Ba3SSe2 in Immm, no. 71, +4.5% shear strain between [001] and [100] | r²SCAN (remark: doubtful) | me* 0.43 m_e
Bi2O2Se in I4/mmm, no. 139, +1.5% uniaxial strain along [100] | r²SCAN (remark: doubtful: the result may have an error that comes from the set-up or the analysis) | me* 0.18 m_e [expt.: unstrained Bi2O2Se (tetragonal anti-ThCr2Si2 type, I4/mmm): electron mass 0.17 m_e (single crystal, in the basal plane, Shubnikov-de Haas)]
ordered InP0.875Sb0.125 in P-4m2, no. 115 | r²SCAN+SOC | me* 0.06 m_e
Cs6AgAuSe2 in P-6m2, no. 187 | r²SCAN | me* 0.58 m_e
C3H9In in P42/n | mTASK | me* 1.19 m_e
C5H8S3 in C2/c | r²SCAN+rVV10 | me* 2.48 m_e
ordered Sn2HgS1.5Te1.5 in Pm, no. 6, at 2 GPa | r²SCAN+rVV10 | me* 0.17 m_e
K2H2Te in C2/c, no. 15 | r²SCAN | me* 0.50 m_e
Lu2TaN3O in Immm | HSE | me* 0.25 m_e
CaN6 in Fddd, no. 70 | DFT-LDA | me* 0.82 m_e
LiNbCoAl in F-43m | WC | me* 0.26 m_e
MgCd3Zn2S6 in P3m1, no. 156, -3% biaxial strain in the (11-20) plane, other dimensions held | r²SCAN | me* 0.22 m_e